Calculated properties

At the revPBE level, TiWCN (No. 160) shows a density of electronic states g(E) within roughly 0.2 eV on either side of the Fermi level of 0.339 states/eV per atom and an average electron speed at the Fermi level of 6.160 10⁵ m/s.

At the MACE-MPA-0 (machine-learned potential) level, PbCaFeNbO6 (F-43m) shows a V/N of 13 Å^3/atom.

According to PBE+U, Sc3Mn2FeO9 (No. 2) has an a-axis lattice constant of 5.409 Å, a cell length b of 7.957 Å and a c lattice constant of 8.808 Å.

At the GGA-PBEsol level, PbF2 (P41212) shows a crystal density of 7.671 g/cm³, a mean NN distance of 2.334 Å, an a-axis lattice constant of 5.140 Å and a mean Pb-site bond distance (CN = 4) of 2.369 Å. Measurements on PbF2 (phase not stated) find a density of 8.2 g/cm³ (given as relative density).

According to PET-OMat-S (machine-learned potential), ordered HgS0.5Te0.5 (No. 115) has a V/N of 32 Å^3/atom.

At the GGA-PBEsol level, PtNiSi2 (Pmn21) (-1.2% uniaxial strain along [100]) shows an a-axis lattice constant of 3.457 Å, a cell length b of 5.362 Å, a c lattice constant of 5.785 Å, a crystal density of 9.599 g/cm³, a mean NN distance of 2.343 Å and a distance from silicon to the closest atom in its first coordination shell of 2.341 Å.

According to GGA-PBEsol, ordered Mg0.5Zn0.5Te (No. 156) ((0001) in-plane biaxial strain of -0.8%) (remark: doubtful) has an average ε∞ of 7.214.

According to PBE+U, NaVGe2O6 (No. 15) has a V/N of 12 Å^3/atom. In experiments on NaVGe2O6 (C2/c), the volume is 11.60 Å³/atom (diffraction).

At the GGA-PBE level, V4Fe2C (No. 227) shows an a-axis lattice constant of 10.86 Å.

According to GGA-PBE, a sheet of PbSeO3 has an electron affinity (EA) of 5.2 eV.

According to MACE-MPA-0 (machine-learned potential), Ti2Cr2AlN3 (No. 186) ((0001) in-plane biaxial strain of -1.5%) has an E_strain of 4.849 meV/atom and an average in-plane stress (tensile positive) of -5.124 GPa.

According to r2SCAN+rVV10, PdZn3 (P-6m2) has a V/N of 14 Å^3/atom.